Simulation summary

Q: What does r²SCAN give for silicon dioxide [P6222, no. 180] (+1.2% biaxial strain in the (10-10) plane)?
A: The mean electron effective mass is 0.52 electron masses.
Measurements on SiO2 (amorphous) find an electron mass of 0.5 m_e (film, tunnelling effective mass, thermally grown thin oxide, Fowler-Nordheim tunnelling).

Task: estimate the vdW-DF result for AgCuAl2 [Cm] (+1.6% uniaxial strain along [001]).
Answer: volume 16.4 Å³ per atom

Q: What does AM05 give for Hf2GeSiO8 [I-4] (remark: doubtful: it includes the strain energy of another functional's geometry)?
A: The formation energy is -2.99 eV per atom.

Q: What does GFN1-xTB (tight binding) give for Pb5STe4 [I4/mmm] (+1.12% shear strain between [001] and [100])?
A: The energy relative to the unstrained cell is 0.152 meV/atom and the shear stress is 0.146 GPa.

Task: estimate the GFN1-xTB (tight binding) result for wurtzite AlP [P63mc] (+2% uniaxial strain along [1-100]).
Answer: lowest optical phonon at the zone centre (negative if imaginary) 93.27 cm⁻¹

Task: estimate the GLLB-SC result for Ga2B3N3P2 [Cm].
Answer: hole mass (harmonic mean over directions) 0.392 m_e

Q: What does MACE-MPA-0 (machine-learned potential) give for SrCaHf2O6 [P4/mmm]?
A: The volume is 14.0 Å³ per atom.

Q: What does GGA-PBEsol give for MoRu4 [P-6m2, no. 187] (-2% biaxial strain in the (0001) plane)?
A: The density of states within about 0.2 eV of the Fermi level is 0.920 states/eV per atom, the energy relative to the unstrained cell is 24.50 meV/atom and the mean in-plane stress, positive in tension is -14.61 GPa.

Q: What does GGA-PBEsol give for GeSi4C5 [I-4] (on the lattice of SnSi4C5)?
A: The static dielectric constant is 10.9.

Q: What does PET-OMAD-S (machine-learned potential) give for ZrCo6Ge6 [P6/mmm, no. 191]?
A: The volume is 12.7 Å³ per atom.
In the lab, it shows a volume of 13.32 Å³/atom (diffraction).

Task: estimate the GGA-PBEsol result for Sc2AuZnGe2 [Pmm2, no. 25].
Answer: volume 17.3 Å³ per atom

Task: estimate the GGA-PBEsol result for NbW2Mo2 [Fmm2] (+1.5% biaxial strain in the (001) plane).
Answer: lattice constant a 3.210 Å, lattice constant b 4.543 Å, lattice constant c 22.11 Å, density 13.44 g/cm³, mean distance to the nearest neighbour 2.713 Å and shortest distance from W to its first shell of neighbours 2.696 Å

Q: What does MACE-MPA-0 (machine-learned potential) give for corundum-type gallium(III) oxide (-1.5% uniaxial strain along [1-100])?
A: The energy relative to the unstrained cell is 1.819 meV/atom and the uniaxial stress, positive in tension is -3.954 GPa.

Task: estimate the LDA result for HfSiC2 [P63mc, no. 186] (+1% biaxial strain in the (0001) plane).
Answer: energy relative to the unstrained cell 2.720 meV/atom and mean in-plane stress, positive in tension 3.416 GPa

Q: What does PET-OMat-S (machine-learned potential) give for Ag3Sn [Fm-3m]?
A: The volume is 19.7 Å³ per atom.
In experiments on Ag3Sn (Pmmn), the volume is 18.49 Å³/atom (diffraction).

Q: What does PET-OMAD-S (machine-learned potential) give for BaCaTi2O6 [P4/mmm, no. 123] (+1% uniaxial strain along [110])?
A: The energy relative to the unstrained cell is 1.030 meV/atom and the uniaxial stress, positive in tension is 2.736 GPa.

Task: estimate the GGA-PBEsol result for ScAlN2 [P4/mmm] (remark: without LO-TO splitting).
Answer: highest zone-center phonon frequency 630 cm⁻¹

Task: estimate the GGA-PBE result for B3N2P [Cm, no. 8] (remark: doubtful).
Answer: hole mass (harmonic mean over directions) 0.618 m_e

Task: estimate the PBE+U result for GdRu2Zn10 [Cmcm, no. 63].
Answer: largest spin moment on one atom 6.960 μB

Task: estimate the PBE+SOC result for KScF4 [I-4m2].
Answer: mean electron effective mass 2.40 electron masses

Task: estimate the LDA result for In3AlP2N2 [Cm] (remark: doubtful: it includes the strain energy of another functional's geometry).
Answer: energy relative to the Amm2 order 25.97 meV/atom

Q: What does rev-vdW-DF2 give for GaB4As5 [R3m, no. 160]?
A: The volume is 15.5 Å³ per atom.

Task: estimate the GGA-PBE result for BCT-zinc(II) oxide.
Answer: hole mass (harmonic mean over directions) 0.418 m_e
Experimentally, ZnO (wurtzite, P63mc) has a hole mass of 0.59 m_e (single value).

Task: estimate the GGA-PBEsol result for GeSiCSn [R3m] (-1% uniaxial strain along [0001]).
Answer: lattice constant a 3.731 Å, lattice constant c 18.18 Å, density 5.262 g/cm³, mean distance to the nearest neighbour 2.089 Å, shortest distance from Si to its first shell of neighbours 1.883 Å and longest distance from Si to its first shell of neighbours 1.883 Å